Benchmark for C3H3MnNaO6 (P213)

Volume
- calculated, r²SCAN+U+rVV10: 13.3 Å³/atom
- lab: 14.25 Å³/atom (153 K, diffraction)